First-principles data

## SmCoGa2 (space group Cmmm)
r2SCAN results
volume: 18.6 Å³/atom

## K2Li2HfSe4 (space group C2/m, no. 12)
r2SCAN results
volume: 24.2 Å³/atom

## SrZrO2S (space group P4mm)
r2SCAN results
volume: 18.5 Å³/atom

## KAgHg2Cl6 (space group C2/c, no. 15)
r2SCAN+rVV10 results
volume: 26.6 Å³/atom

## VNiB3 (space group Cmcm, no. 63)
r2SCAN results
volume: 7.8 Å³/atom

## SrSn2Te4 (space group Cmcm, no. 63)
r2SCAN+rVV10 results
volume: 33.4 Å³/atom

## Na3RuO5 (space group P3121, no. 152)
r2SCAN results
volume: 12.9 Å³/atom

## Ni2ZnSn (space group Fm-3m, no. 225)
r2SCAN results
volume: 13.4 Å³/atom

## NiAlS2 (space group I212121, no. 24)
r2SCAN results
volume: 17.8 Å³/atom

## NaAgOsCl6 (space group P-31c)
r2SCAN results
volume: 23.7 Å³/atom

## HfSe4Br2Cl4 (space group P-1, no. 2)
r2SCAN+rVV10 results
volume: 29.1 Å³/atom

## Ca3Ni6PdPt2 (space group R-3m)
r2SCAN results
volume: 15.7 Å³/atom

## Sr2CaAg3Sn4 (space group P-4m2, no. 115)
r2SCAN results
volume: 27.4 Å³/atom

## Lu3TlC (space group Pm-3m, no. 221)
r2SCAN results
volume: 21.4 Å³/atom

## YScPdAu (space group F-43m, no. 216)
r2SCAN results
volume: 20.5 Å³/atom

## RaEuSi4N7 (space group P63mc, no. 186)
r2SCAN results
volume: 12.5 Å³/atom

## YSc3In4 (space group Pmma, no. 51)
r2SCAN results
volume: 23.3 Å³/atom

## Sc2RuAg (space group Fm-3m, no. 225)
r2SCAN results
volume: 17.8 Å³/atom

## Ti8CuSn2 (space group C2/m)
r2SCAN results
volume: 17.4 Å³/atom

## BaAl2Si2 (space group I4/mmm)
r2SCAN results
volume: 23.0 Å³/atom
observed: BaAl2Si2 (Pnma): volume = 23.16 Å³/atom (298 K, diffraction)

## C6H9BrN2O6P2 (space group P-1, no. 2)
r2SCAN+rVV10 results
volume: 10.7 Å³/atom
observed: volume = 10.99 Å³/atom (100 K, diffraction)

## LiSr2InB4O10 (space group P21/c)
r2SCAN results
volume: 11.3 Å³/atom
observed: volume = 11.30 Å³/atom (diffraction)

## TaMn2Co3 (space group Cmmm)
r2SCAN results
volume: 12.7 Å³/atom

## IrSCl (space group P3m1, no. 156)
r2SCAN+rVV10 results
volume: 19.4 Å³/atom

## ZrAuGe2 (space group I4/mmm, no. 139)
r2SCAN results
volume: 18.1 Å³/atom

## Cs2LiAlCl6 (space group P-3m1, no. 164)
r2SCAN+rVV10 results
volume: 26.1 Å³/atom

## K4Sr(CN2)3 (space group Im-3m, no. 229)
r2SCAN results
volume: 16.8 Å³/atom

## Hf2Mn (space group C2/m, no. 12)
r2SCAN results
volume: 19.8 Å³/atom

## CoGe13Si17P (space group P1, no. 1)
r2SCAN results
volume: 20.9 Å³/atom

## Y2GeTe (space group R-3m)
r2SCAN+rVV10 results
volume: 27.4 Å³/atom

## Y4Ni2Pd (space group I-42d, no. 122)
r2SCAN results
volume: 22.6 Å³/atom

## BaSr7Ca5 (space group Imm2, no. 44)
r2SCAN results
volume: 54.7 Å³/atom